Simulation summary

1. Y2S3 [C2/m], on the lattice of Sc2S3: HSE (remark: without LO-TO splitting) ω_max(Γ) 394 cm-1
2. Sc4S4TeSe [Imm2]: HISS computed band gap E_g 2.82 eV
3. Ga3PSb2 [P3m1]: r²SCAN volume per atom 25.9 Å³ per atom
4. InAl2B2N5 [Imm2]: HSE (remark: without LO-TO splitting) ω_max(Γ) 969 cm-1
5. N2H8AtCl [F-43m]: r²SCAN+D4 mean electronic dielectric constant ε_∞ 3.156, polarization-averaged long-wavelength refractive index 1.776, birefringence (n_e − n_o) 0.000
6. delafossite CuInO2 [R-3m]: r²SCAN density 6.388 g/cm^3, average nearest-neighbour interatomic distance 1.917 Å, lattice constant a 3.307 Å, cell length c 17.32 Å, mean In-site bond distance (CN = 6) 2.183 Å; vs measured: a = 3.29, c = 17.39 Å (3-layer polytype, powder)
7. B4P2AsSb [P3m1]: GFN1-xTB (tight binding) volume per atom 13.3 Å³ per atom
8. HfNbSi2CGe3 [Cm]: HSE density of states N(E) averaged over approximately E_F ± 0.2 eV 0.258 states/eV per atom
9. Sc4AuIn3 [P4/mmm]: HSEsol computed band gap E_g 0.00 eV
10. Y2InAl [Amm2]: MS1 heat of formation -0.54 eV atom⁻¹
11. MnCu [P4/mmm]: HSE density of states N(E) averaged over approximately E_F ± 0.4 eV 0.278 states/eV per atom, largest single-site spin moment (m_max) 4.411 μ_B
12. Al5P3As2 [Imm2]: GGA-PBEsol lowest optical-branch frequency at the BZ center (negative for an imaginary mode) 82.63 cm-1
13. Fe3PbGe2 [P-6m2], on the lattice of Fe3Sn2Pb: r²SCAN average nearest-neighbour interatomic distance 2.638 Å, mean Ge-site bond distance (CN = 6) 2.707 Å
14. Sc2AlN3 [Immm], -1% uniaxial strain along [001]: HSE volume per atom 10.3 Å³ per atom
15. B2 IrAl [Pm-3m], -2.25% uniaxial strain along [001], other dimensions held: r²SCAN-L density of states N(E) averaged over approximately E_F ± 0.2 eV 0.331 states/eV per atom, average band velocity magnitude at E_F 3.293 10⁵ m/s, E_strained − E_unstrained 9.246 meV atom⁻¹, applied uniaxial stress (σ > 0 for tension) -9.345 GPa
16. MgIrZn2 [I4/mmm]: PET-MAD-S 1.6 (machine-learned potential) heat of formation -0.37 eV atom⁻¹